TaW3 [Fm-3m] by r2SCAN meta-GGA → shear modulus of elasticity 128 GPa, Young's modulus of elasticity 335 GPa
Al2Si8C9O [#8] by r2SCAN+rVV10 → shear modulus of elasticity 170 GPa, Young's modulus of elasticity 404 GPa
Sc6In2O [P-3m1] by r2SCAN meta-GGA → shear modulus of elasticity 55 GPa, Young's modulus of elasticity 135 GPa
Zr2WRe3 [P63/mmc] by r2SCAN meta-GGA → shear modulus of elasticity 69 GPa, Young's modulus of elasticity 190 GPa
ZrSi3 [#63] by r2SCAN meta-GGA → shear modulus of elasticity 92 GPa, Young's modulus of elasticity 222 GPa
Zn8TeSe2S5 [#82] by r2SCAN meta-GGA → shear modulus of elasticity 33 GPa, Young's modulus of elasticity 85 GPa
Ta2Nb10SnC4P7 [#187] by r2SCAN meta-GGA → shear modulus of elasticity 124 GPa, Young's modulus of elasticity 310 GPa
YRu4Si2 [#136] by r2SCAN meta-GGA → shear modulus of elasticity 69 GPa, Young's modulus of elasticity 187 GPa
BeGa2SiAs4 [#82] by r2SCAN meta-GGA → shear modulus of elasticity 55 GPa, Young's modulus of elasticity 134 GPa
YGa2 [#141] by r2SCAN meta-GGA → shear modulus of elasticity 56 GPa, Young's modulus of elasticity 138 GPa
ZnS [P42/mnm] by r2SCAN meta-GGA → shear modulus of elasticity 22 GPa, Young's modulus of elasticity 61 GPa; vs observed: ZnS (F-43m): shear modulus = 30.9 GPa (isotropic average of measured elastic constants); ZnS (phase not stated): Young's modulus = 74.5 GPa (CVD)
Ti4Ni2O [#160] by r2SCAN meta-GGA → shear modulus of elasticity 82 GPa, Young's modulus of elasticity 213 GPa; vs observed: Ti4Ni2O (phase not stated): Young's modulus = 261.9 GPa (reaction phase in brazed joint, nanoindentation)
τ-Co20Al3B6 by r2SCAN meta-GGA → shear modulus of elasticity 109 GPa, Young's modulus of elasticity 280 GPa
ZrGa3 [I4/mmm] by r2SCAN meta-GGA → shear modulus of elasticity 82 GPa, Young's modulus of elasticity 198 GPa
W4Mn3Fe5 [#187] by r2SCAN meta-GGA → shear modulus of elasticity 114 GPa, Young's modulus of elasticity 289 GPa
HfRuRh2In2 [P4/nmm] by r2SCAN meta-GGA → shear modulus of elasticity 82 GPa, Young's modulus of elasticity 215 GPa
Sr5Cd3Sb3F7 [#129] by r2SCAN+rVV10 → shear modulus of elasticity 30 GPa, Young's modulus of elasticity 77 GPa
scandium sesquioxide (Sc2O3) [#167] by r2SCAN meta-GGA → shear modulus of elasticity 89 GPa, Young's modulus of elasticity 231 GPa; vs observed: Sc2O3 (Ia-3): Young's modulus = 229 GPa (powder, sonic resonance); Sc2O3 (cubic, Ia-3): shear modulus = 90 GPa (293 K)
Zn5Mn4O9 [#36] by r2SCAN meta-GGA → shear modulus of elasticity 31 GPa, Young's modulus of elasticity 87 GPa
LiTa4N3 [R-3m] by r2SCAN meta-GGA → shear modulus of elasticity 108 GPa, Young's modulus of elasticity 273 GPa
ZnInNS [#29] by r2SCAN meta-GGA → shear modulus of elasticity 44 GPa, Young's modulus of elasticity 116 GPa
TaVC [#62] by r2SCAN meta-GGA → shear modulus of elasticity 135 GPa, Young's modulus of elasticity 346 GPa
Ti3V5C3 [#123] by r2SCAN meta-GGA → shear modulus of elasticity 98 GPa, Young's modulus of elasticity 251 GPa
Ti2Ir5Ga [P4/mmm] by r2SCAN meta-GGA → shear modulus of elasticity 137 GPa, Young's modulus of elasticity 353 GPa
silicon(IV) oxide (SiO2) [#33] by r2SCAN meta-GGA → shear modulus of elasticity 35 GPa, Young's modulus of elasticity 64 GPa; vs observed: SiO2 (P3221): shear modulus = 44.1 GPa (single crystal, Hill average of measured single-crystal constants); SiO2 (amorphous, fused quartz): Young's modulus = 70 GPa
Tl3Sr2YO8 [Pmc21] by r2SCAN meta-GGA → shear modulus of elasticity 50 GPa, Young's modulus of elasticity 131 GPa
α-PbO2-type SnO2 [Pbcn] by r2SCAN meta-GGA → shear modulus of elasticity 91 GPa, Young's modulus of elasticity 238 GPa; vs observed: SnO2 (P42/mnm): shear modulus = 98 GPa (polycrystal, ultrasonic), Young's modulus = 263 GPa (298 K)
Al2Si3C4O [#4] by r2SCAN+rVV10 → shear modulus of elasticity 142 GPa, Young's modulus of elasticity 344 GPa
Lu2AgGa3 [P3m1] by r2SCAN meta-GGA → shear modulus of elasticity 53 GPa, Young's modulus of elasticity 131 GPa
delafossite CuAlO2 [R-3m] by r2SCAN+U → shear modulus of elasticity 83 GPa, Young's modulus of elasticity 217 GPa
η-Mn3N2 [I4/mmm] by r2SCAN+rVV10 → shear modulus of elasticity 97 GPa, Young's modulus of elasticity 235 GPa
orthorhombic perovskite lanthanum gallium oxide by r2SCAN meta-GGA → shear modulus of elasticity 89 GPa, Young's modulus of elasticity 229 GPa